We ran MACE-MPA-0 (machine-learned potential) on W2ScCuO8 (P2) and found that its min. optical phonon freq. at Γ (imag. as negative) is 82.71 1/cm.

When GaScB2N4 (P-42m) is calculated with DFT-PBEsol, the density is 4.481 g/cm³, the average distance from each atom to its closest neighbor is 1.729 Å, the lattice constant a is 3.999 Å, the unit-cell edge length c is 4.457 Å and the mean bond length between the B site and its 4 nearest neighbours is 1.646 Å.

We ran DFT-PBEsol on PdCoRu2Si8 (R3m) (at 6 GPa) and found that its volume change is -3.190 %.

When Mn6Ca2As5 (I4/mmm) is calculated with DFT-PBE, the volume per atom is 17.1 A^3/atom.

When Al2GaRu2Pt (Cmmm) is calculated with DFT-PBE, the lattice constant a is 4.242 Å, the b-axis lattice constant is 12.68 Å, the unit-cell edge length c is 3.108 Å, the density is 10.35 g/cm³, the average distance from each atom to its closest neighbor is 2.590 Å and the minimum first-shell coordination distance d_min of Ga is 2.576 Å.

When beta-InSe (P63/mmc) (-3% biaxial strain in the (0001) plane) is calculated with PBE+D3(BJ), the strain along the (0001) plane normal is 1.788 %.

We ran DFT-r2SCAN on ordered In0.25Al0.75N (P3m1) (on the lattice of InGa3N4) and found that its calculated minimum vertical band gap is 1.635 eV.

When cubic ZrPbO3 is calculated with DFT-r2SCAN, the ΔHf is -2.66 eV per atom.

We ran MACE-MPA-0 (machine-learned potential) on Ru6Rh7Co (P3m1) (+2% biaxial strain in the (0001) plane, other dimensions held) and found that its E_strain is 24.41 meV per atom and its mean in-plane stress (negative in compression) is 13.28 GPa.

We ran DFT-PBEsol on Ga5InNAs5 (P3m1) and found that its ΔHf is -0.13 eV per atom.

We ran DFT-r2SCAN on SnCdGe2O7 (C2) (+2% uniaxial strain along [100]) and found that its CBM effective mass is 0.26 m_e.

We ran MACE-MPA-0 (machine-learned potential) on NbIrCo2 (P4/mmm) (remark: without LO-TO splitting) and found that its highest optical phonon frequency at Γ is 216 1/cm.

We ran DFT-r2SCAN on Au3KS2 (C2/m) (+2.25% uniaxial strain along [001], other dimensions held) (remark: doubtful) and found that its harmonic mean of the directional hole effective masses is 0.364 m_e.

We ran DFT-PBEsol on cubic BaSnO3 (Pm-3m) (started as P4mm) (remark: doubtful) and found that its static k value is 20.8. In experiments on it, the static permittivity is 18 (cubic perovskite).

We ran DFT-PBEsol on AgCuNiSn (F-43m) and found that its volume per atom is 14.9 A^3/atom.

We ran DFT-HSE06 on GeI2 (P42/mnm) and found that its calculated Eg is 1.67 eV. In experiments on GeI2 (P-3m1), the band gap is 2.59 eV (optical measurement).

We ran PW91 on NiRu (R-3m) (+1.6% biaxial strain in the (0001) plane, other dimensions held) and found that its calculated Eg is 0.00 eV.

We ran DFT (LDA) on GaB2N2Sb (P3m1) (remark: doubtful: it includes the strain energy of another functional's geometry) and found that its ΔHf is 0.01 eV per atom.

When Mn2PBr (R3m) (at 6 GPa) is calculated with rev-vdW-DF2, the D(E) averaged from about 0.2 eV below to about 0.2 eV above EF is 0.584 states/eV per atom, the average Fermi velocity is 2.174 10⁵ m/s, the spin polarization near EF is -9.85 % and the maximum local spin moment is 3.204 Bohr magnetons.

We ran DFT-PBEsol on c-ZrO2 and found that its ΔE relative to P21/c is 47.01 meV per atom.

We ran rev-vdW-DF2 on SnPbS3 (R3m) and found that its volume per atom is 24.5 A^3/atom.

We ran DFT (LDA) on Co3Mn5N2 (Pmm2) (remark: doubtful) and found that its total magnetic moment per atom is 0.75 Bohr magnetons per atom.

We ran rev-vdW-DF2 on Mo2W2SeTe7 (P3m1) and found that its harmonic mean of the directional hole effective masses is 1.381 m_e.

We ran rev-vdW-DF2 on BP (P-6m2) (remark: without LO-TO splitting) and found that its highest optical phonon frequency at Γ is 966 1/cm. In experiments on BP (zinc blende, F-43m), the highest zone-centre phonon is 794 cm⁻¹ (300 K, Raman scattering).

When CdZnTe2 (P3m1) (+0.8% biaxial strain in the (0001) plane) is calculated with DFT-PBE, the volume per atom is 33.4 A^3/atom.

We ran DFT-PBE on Sn4WTi (Fdd2) (+4.5% biaxial strain in the (001) plane, other dimensions held) and found that its D(E) averaged from about 0.4 eV below to about 0.4 eV above EF is 0.671 states/eV per atom, its E_strain is 56.80 meV per atom and its mean in-plane stress (negative in compression) is 8.087 GPa.

We ran WC on a sheet of Bi2Te2Se and found that its harmonic mean of the directional hole effective masses is 0.491 m_e.

When LiAg2Cl2Br (P3m1) (+3% biaxial strain in the (0001) plane) is calculated with revPBE, the calculated Eg is 1.93 eV.

When WSnO5 (Amm2) is calculated with DFT-PBEsol, the volume per atom is 14.0 A^3/atom.

We ran DFT-r2SCAN on LaAu (Cmcm) and found that its volume per atom is 27.7 A^3/atom.

We ran DFT-PBEsol on NiPdPtFe (Pmmm) (+1% uniaxial strain along [010]) and found that its lattice constant a is 3.612 Å, its b-axis lattice constant is 3.834 Å, its unit-cell edge length c is 3.799 Å, its density is 13.13 g/cm³, its average distance from each atom to its closest neighbor is 2.621 Å and its minimum first-shell coordination distance d_min of Pt is 2.621 Å.

When NiPd2MoGe2 (P-4m2) (-2.4% biaxial strain in the (100) plane, other dimensions held) is calculated with DFT-r2SCAN (remark: doubtful: the cells may differ in a second way, such as a distortion that only some of them made, so their differences needn't come from the stated change), the average distance from each atom to its closest neighbor is 2.427 Å, the minimum first-shell coordination distance d_min of Mo is 2.489 Å and the longest Mo–neighbour distance in the first coordination sphere is 2.538 Å.